Formula, Symmetry, Functional, Remark, Result, measured
barium copper tin selenide (BaCu2SnSe4), #40, hybrid DFT (HSE06), -, computed minimum vertical gap between the valence and conduction bands 1.53 eV, "optical gap 1.72 eV (roughly, at an unstated temperature)"
AcSBr, #186, hybrid DFT (HSE06), -, computed minimum vertical gap between the valence and conduction bands 4.30 eV, -
Al4SiO4, #36, hybrid DFT (HSE06), -, computed minimum vertical gap between the valence and conduction bands 3.80 eV, -
lutetium bismuth oxide (LuBiO4), #65, hybrid DFT (HSE06), -, computed minimum vertical gap between the valence and conduction bands 1.60 eV, -
NiInAsO6, #102, hybrid DFT (HSE06), -, computed minimum vertical gap between the valence and conduction bands 1.48 eV, -
LiTm2AsS2, #164, DFT (r2SCAN), 4f levels left out, computed minimum vertical gap between the valence and conduction bands 1.85 eV, -
PbCu2O2, C2/c, hybrid DFT (HSE06), -, computed minimum vertical gap between the valence and conduction bands 1.66 eV, "band gap 1.7 eV (powder, optical measurement)"
cubic Ag2MoO4, -, DFT (r2SCAN), -, computed minimum vertical gap between the valence and conduction bands 2.42 eV, "optical gap 3.38 eV (the highest of five samples, the lowest being 3.30 eV, at an unstated temperature, by diffuse reflectance, on a powder)"
TlBiP2S6, #4, HSE06+D3, -, computed minimum vertical gap between the valence and conduction bands 2.72 eV; density 4.71 g/cc; signed distance to the hull of all other phases (positive above) -17 meV/atom, "optical gap 1.81 eV (at 298 K, by diffuse reflectance)"
cesium hafnium nitride (CsHf2N3), #194, r2SCAN+rVV10, -, computed minimum vertical gap between the valence and conduction bands 2.25 eV, -
YTeI, #59, hybrid DFT (HSE06), -, computed minimum vertical gap between the valence and conduction bands 2.03 eV, -
tin oxide (SnO2), #164, hybrid DFT (HSE06), -, computed minimum vertical gap between the valence and conduction bands 3.45 eV, SnO2 (P42/mnm): band gap 3.7 eV (n-type)
Y6MoO12, R-3, hybrid DFT (HSE06), -, computed minimum vertical gap between the valence and conduction bands 3.72 eV, -
Ba2BiTaO6, R-3, hybrid DFT (HSE06), -, computed minimum vertical gap between the valence and conduction bands 3.65 eV, "Ba2BiTaO6 (R-3): band gap 3.2 eV (film, 40 nm, optical absorption)"
tantalum iridium telluride (TaIrTe2), #156, hybrid DFT (HSE06), -, computed minimum vertical gap between the valence and conduction bands 1.18 eV, -
calcium copper sulfide (CaCu2S2), #164, hybrid DFT (HSE06), -, computed minimum vertical gap between the valence and conduction bands 2.48 eV, -
SrBiO2I, Cmcm, DFT (r2SCAN), -, computed minimum vertical gap between the valence and conduction bands 3.76 eV, -
scandium gallium aluminum oxide (Sc2GaAlO6), #187, r2SCAN+rVV10, -, computed minimum vertical gap between the valence and conduction bands 4.06 eV, -
BaZn4O5, Cmmm, hybrid DFT (HSE06), -, computed minimum vertical gap between the valence and conduction bands 3.20 eV, -
rubidium actinium molybdenum oxide (RbAcMo2O8), #82, hybrid DFT (HSE06), -, computed minimum vertical gap between the valence and conduction bands 5.17 eV, -
zinc-blende BePo, -, hybrid DFT (HSE06), -, computed minimum vertical gap between the valence and conduction bands 2.52 eV, -
cubic perovskite CsCaF3, -, hybrid DFT (HSE06), -, computed minimum vertical gap between the valence and conduction bands 9.35 eV, -
lithium technetium oxide (Li3TcO5), #2, hybrid DFT (HSE06), -, computed minimum vertical gap between the valence and conduction bands 3.08 eV, -
thallium oxide (Tl2O), #166, HSE06+D3, -, computed minimum vertical gap between the valence and conduction bands 1.05 eV; density 10.86 g/cc; signed distance to the hull of all other phases (positive above) -47 meV/atom, density 10.36 g/cm³ (rhombohedral)
farringtonite Mg3(PO4)2, -, hybrid DFT (HSE06), -, computed minimum vertical gap between the valence and conduction bands 7.19 eV, -
Cs2PtF6, P-3m1, PBE0, -, computed minimum vertical gap between the valence and conduction bands 5.88 eV; density 5.39 g/cc, -
cesium zirconium fluoride (Cs2ZrF6), #164, hybrid DFT (HSE06), -, computed minimum vertical gap between the valence and conduction bands 9.22 eV, -
Nd4HfTi3O14, R-3m, DFT (r2SCAN), 4f levels left out, computed minimum vertical gap between the valence and conduction bands 3.40 eV, -
Rb3MoO4(OH), #9, hybrid DFT (HSE06), -, computed minimum vertical gap between the valence and conduction bands 4.77 eV, -
AgBiTe2, R-3m, hybrid DFT (HSE06), -, computed minimum vertical gap between the valence and conduction bands 1.39 eV, "AgBiTe2 (rocksalt (B1), Fm-3m): band gap 0.3 eV"
lanthanum zinc phosphide (LaZn3P3), #62, hybrid DFT (HSE06), -, computed minimum vertical gap between the valence and conduction bands 0.70 eV, -
PbTeO3, #107, hybrid DFT (HSE06), -, computed minimum vertical gap between the valence and conduction bands 3.43 eV, -